Calculated properties

According to HSE06 hybrid DFT, the neutral point defect Sr(i) in tetragonal Sr2Mg5In3 (P-4m2) (30-atom cell, from the pure elements) (remark: doubtful: it includes the strain energy of another functional's geometry) has a formation energy of 0.2 eV.

At the rev-vdW-DF2 level, orthorhombic Ba2AuCu (Amm2) shows an average DOS within approximately ±0.4 eV of the Fermi level of 0.672 states/eV per atom.

At the HSE06 hybrid DFT level, the neutral point defect V(Y) in tetragonal YRhBi2 (P4/nmm) (32-atom cell) shows an average DOS within approximately ±0.4 eV of the Fermi level of 0.521 states/eV per atom.

At the v2-sregTM level, cubic La4PoTe3 (Pm-3m) shows an average DOS within approximately ±0.4 eV of the Fermi level of 0.702 states/eV per atom.

According to HISS, a film with its surfaces parallel to the (010) planes of CaPb2Te3 (about 10 Å thick, with Ba for the outermost Ca) has an ionisation energy of 4.5 eV.

At the r2SCAN+SOC level, the point defect N(C) (site 1 of 3) in monoclinic Zr6C5O (C2/m) (1 in 20) (remark: doubtful: it includes the strain energy of another functional's geometry) shows a substitution energy E_sub of -1.8 eV.

According to r2SCAN meta-GGA, the point defect F(Cl) (next to 1 Ag) in tetragonal double perovskite Cs2AgAuCl6 (1 in 24) has a substitution energy E_sub of -0.9 eV.

According to HISS+SOC, cubic ScPtPdIn (F-43m) has an average DOS within approximately ±0.2 eV of the Fermi level of 0.363 states/eV per atom and a ⟨v_F⟩ of 8.567 10⁵ m/s.

According to HSE06 hybrid DFT, orthorhombic Cu2ZnSiS2Te2 (Fmm2) has a unit cell dimension a of 7.850 angstrom, a unit cell dimension b of 8.104 angstrom, a c-axis length of 11.24 angstrom, a theoretical density of 5.014 g/cc, a mean nearest-neighbour distance of 2.332 angstrom and a mean Cu–neighbor distance (4 nearest neighbors) of 2.458 angstrom.

At the GGA-PBEsol level, orthorhombic CoNi2RuCu3 (Imm2) shows a mean atomic volume of 11 Å³/atom.

According to MACE-MPA-0 (machine-learned potential), monoclinic Cu2Ru3O8 (C2/m) (remark: doubtful: it relaxed to a cell whose proportions differ from the given one's by over 8%) has a lowest ω_opt(Γ) (< 0 if imaginary) of 68.76 1/cm.

At the r2SCAN+D3(BJ)-ATM+SOC level, the neutral point defect V(Zn) in tetragonal HfNbZn2 (P4/mmm) (32-atom cell, from the pure elements) shows a formation energy of 2.5 eV.

According to TM, orthorhombic Mg2Ir2LiZn3 (C222) has an average DOS within approximately ±0.4 eV of the Fermi level of 0.354 states/eV per atom.

At the GGA-PBEsol level, the (1 1 0) surface of tetragonal ordered Sr0.8Ca0.2Te (I4/mmm) (9.8 Å film) shows an ionisation energy of 4.5 eV.

According to r2SCAN meta-GGA, the (1 1 0) surface of tetragonal ZnHfN2 (I-42d) (6.6 Å film) has a calculated band gap E_g of 1.4 eV.

At the r2SCAN+D3(BJ) level, the point defect P(S) (site 1 of 4) in monoclinic TaSn3S8 (P2/m) (1 in 16) shows a unit cell dimension a of 6.411 angstrom, a unit cell dimension b of 3.595 angstrom, a c-axis length of 11.63 angstrom, an average distance from the impurity site to the 3 nearest atoms of 2.568 angstrom and a lattice volume change on a per-atom basis of -0.798 %.

According to HISS, a film with its surfaces parallel to the (110) planes of Ir2ZnAl (about 13 Å thick, with Sc for the outermost Ir) has a calculated band gap E_g of 0.0 eV.

At the DFT-LDA level, the neutral point defect V(N) in orthorhombic In5N2PAs2 (Imm2) (30-atom cell, from the pure elements) (remark: doubtful: it includes the strain energy of another functional's geometry) shows a formation energy of 1.3 eV.

At the r2SCAN meta-GGA level, Ni3AgAl4 (Im-3m) shows a mean atomic volume of 13 Å³/atom.

According to HSE06 hybrid DFT, Sc substituting for Al in chalcopyrite AgAlS2 (I-42d) (6.25% Sc) has a calculated largest gap near E_F of 3.122 eV and a calculated energy separation between the highest filled and lowest empty states of 3.122 eV. When undoped AgAlS2 (I-42d) is measured, the band gap is 3.13 eV (single crystal, room-temperature gap).

At the r2SCAN meta-GGA level, monoclinic Ra2CdBi2 (C2/c) shows a calculated largest gap near E_F of 0.553 eV and a calculated energy separation between the highest filled and lowest empty states of 0.553 eV.

According to r2SCAN meta-GGA, monoclinic Ca5MgTe6 (C2/m) has a direction-averaged hole mass m_h (harmonic mean) of 0.351 m₀.

According to r2SCAN+D3(BJ), the neutral point defect S(i) in monoclinic La2S3 (C2/m) (30-atom cell, La-rich) has a formation energy of 4.2 eV.

At the r2SCAN meta-GGA level, orthorhombic Ca2Pd3Pt3Al4 (Cmmm) shows a G_H of 65.40 GPa, an isotropic Young's modulus in the Voigt–Reuss–Hill (VRH) scheme of 168.2 GPa, a Hill-averaged Poisson ratio of 0.286, a longitudinal wave velocity of the polycrystalline aggregate of 5.048 km/s, a polycrystalline transverse sound velocity of 2.764 km/s and an elastic Debye temperature θ_D of 352.3 K.